DFT results

With PET-OMat-S (machine-learned potential), we obtain for NiSn$_2$P$_3$ (nickel tin phosphide) (Cm) a bulk modulus K of 67 GPa. Calculations on InAl$_3$N$_2$P$_2$ (P3m1) with PET-MAD-S 1.6 (machine-learned potential) yield a ΔE$_f$ of -0.57 eV per atom. With PET-MAD-S 1.6 (machine-learned potential), we obtain for ordered In$_{0.4}$Ga$_{0.6}$N (R3m) (ε = +1% along [11$\bar{2}$0], all other strain components zero) a total energy per atom referenced to zero strain of 1.089 meV atom⁻¹ and a σ (uniaxial, tension positive) of 2.718 GPa. With PET-OMat-S (machine-learned potential), we obtain for NpAlGa (P3m1) an aggregate shear-wave velocity V$_S$ of 2.134 km s⁻¹ and a Debye temperature from elastic constants of 265.2 K. With PBEsol, we obtain for Ta$_2$VSiC$_4$ (P3m1) a DOS within ~0.2 eV of E$_F$ of 0.375 states/eV per atom, a G$_{VRH}$ of 79.13 GPa, a Hill-averaged Young's modulus of 211.6 GPa, an elastic stiffness coefficient c$_{11}$ of 349.4 GPa, an elastic stiffness coefficient c$_{12}$ of 138.0 GPa and an elastic stiffness coefficient c$_{13}$ of 157.6 GPa. With r2SCAN, we obtain for InGa$_6$As$_3$Sb$_4$ (R3m) a density of 5.448 g/cc, a mean nearest-neighbor separation of 2.564 Å, a lattice parameter a of 4.245 Å, a unit cell dimension c of 72.97 Å and an average As-site bond length (4 nearest neighbors) of 2.545 Å. Calculations on Sn$_4$CdTe$_5$ (tin cadmium telluride) (P$\bar{6}$m2) with r2SCAN yield a ΔE$_f$ of -0.16 eV per atom. With LDA, we obtain for HfAuF6 (R-3) (remark: doubtful: a missing or small moment may come from starting with too little spin, or none) a DOS within ~0.2 eV of E$_F$ of 0.967 states/eV per atom. With r2SCAN+rVV10, we obtain for CaNiGe$_2$ (calcium nickel germanide) (Cmcm) a DOS within ~0.2 eV of E$_F$ of 0.411 states/eV per atom. With SCAN, we obtain for KLaSn$_2$O$_6$ (potassium lanthanum tin oxide) (P4/mmm) (remark: doubtful) a direction-averaged hole mass m$_h$ (harmonic mean) of 1.926 m_e. Calculations on WCo$_3$Si$_5$ (tungsten cobalt silicide) (I$\bar{4}$m2) ((001) plane strained biaxially by +0.8%) with PET-MAD-S 1.6 (machine-learned potential) yield a cell volume per atom of 13.3 Å3/atom. With rVV10, we obtain for C$_4$H$_9$PO$_4$Te (Pc) a ΔE$_f$ of -0.46 eV per atom. With PET-OMat-S (machine-learned potential), we obtain for Ga$_3$Al$_5$N$_7$Sb (P3m1) a ΔE$_f$ of -0.95 eV per atom. Calculations on intermetallic Nb$_8$Mo$_6$FeNi (Fmmm) (P = 6 GPa) with PBEsol yield a cell volume per atom of 15.3 Å3/atom. Calculations on intermetallic Sc$_4$CoPd$_2$Zn (R$\bar{3}$m) with r2SCAN yield a DOS within ~0.2 eV of E$_F$ of 0.569 states/eV per atom, a G$_{VRH}$ of 43.45 GPa, a Hill-averaged Young's modulus of 115.2 GPa, an elastic stiffness coefficient c$_{11}$ of 167.9 GPa, an elastic stiffness coefficient c$_{12}$ of 85.98 GPa and an elastic stiffness coefficient c$_{13}$ of 79.68 GPa. With PBEsol, we obtain for ordered Cd$_{0.75}$Hg$_{0.25}$S (R3m) ((11$\bar{2}$0) plane strained biaxially by +2%) an onset of the high-absorption region (α ≥ 10/μm) of 2.188 eV, a reflectivity at 589 nm of 23.55 %, a n(589 nm) of 2.812, a k at 589 nm of 0.428, a n(193 nm) of 1.993 and a k at 193 nm of 1.517. With r2SCAN, we obtain for RbTlRuF$_6$ (rubidium thallium ruthenium fluoride) (F$\bar{4}$3m) a spin polarization near E$_F$ of -100 % and a highest spin moment of any atom of 1.548 μB. Calculations on MgCdScN (R3m) with PET-OMAD-S (machine-learned potential) yield a G$_{VRH}$ of 26.00 GPa, a Hill-averaged Young's modulus of 69.21 GPa, an ω$_{max}$(Γ) of the simulation cell of 534.1 cm⁻¹, a relative energy vs. P2/m ordering of -154.9 meV atom⁻¹, a Poisson's ratio (Hill) of 0.331 and a v$_L$ (polycrystal) of 4.629 km s⁻¹. With r2SCAN+rVV10, we obtain for TiMn$_2$S$_6$ (titanium manganese sulfide) (C2/m) a net magnetic moment μ of 0.67 μ_B/atom. With PBEsol, we obtain for GeSiC (I$\bar{4}$m2) a ΔE$_f$ of 0.33 eV per atom. Calculations on In$_5$GaSb$_5$As (P3m1) with PET-OMAD-S (machine-learned potential) (remark: without LO-TO splitting) yield a top zone-centre optical mode of 206 cm⁻¹. Calculations on Ga$_5$AlN$_2$Sb$_4$ (C2) with PET-MAD-S 1.6 (machine-learned potential) yield a ΔE$_f$ of -0.16 eV per atom. With TASK, we obtain for carbon dioxide (P4$_2$/mnm) (P = 2 GPa) (remark: doubtful) a direction-averaged hole mass m$_h$ (harmonic mean) of 2.554 m_e. Calculations on Ba$_2$CuInO$_3$S (P4/nmm) (+3% shear, axes [110] and [001]) with HSE06 (remark: doubtful: the cells may differ in a second way, such as a distortion that only some of them made, so their differences needn't come from the stated change) yield a theoretical bandgap energy of 1.70 eV. With LDA, we obtain for Cs$_2$ZrI$_3$Cl$_3$ (Fmm2) (remark: doubtful: it includes the strain energy of another functional's geometry) a ΔE$_f$ of -1.86 eV per atom. Calculations on Sr$_3$HfTiO$_7$ (strontium hafnium titanium oxide) (I4mm) (+2.25% biaxial strain in (110), no Poisson relaxation) with PBEsol yield a total energy per atom referenced to zero strain of 13.51 meV atom⁻¹ and a direction-averaged in-plane stress σ$_{ip}$ (positive for tension) of 6.867 GPa. With r2SCAN, we obtain for TiTaIrNi5 (Pmm2) (-1.5% biaxial strain in the (010) plane) a cell volume per atom of 12.1 Å3/atom. With r2SCAN, we obtain for Ga4NP3 (P3m1) (at 6 GPa) a cell volume per atom of 17.0 Å3/atom. Calculations on 1T-titanium(IV) selenide with r2SCAN+rVV10 yield a cell volume per atom of 22.1 Å3/atom. In experiments on it, the volume is 21.60 Å³/atom (diffraction). Calculations on Na4TeO5 (I4) (+0.5% biaxial strain in the (110) plane) with r2SCAN yield a theoretical bandgap energy of 2.34 eV. With PBEsol, we obtain for intermetallic W$_6$CoPtNi$_4$ (Amm2) (lattice fixed to that of Fe$_6$CoPtNi$_4$) a theoretical bandgap energy of 0.00 eV. Calculations on TlGaSeTe (R3m) with PET-OMAD-S+D3(BJ) (machine-learned potential) yield an elastic stiffness coefficient c$_{44}$ of 14.61 GPa and a Poisson's ratio (Hill) of 0.291.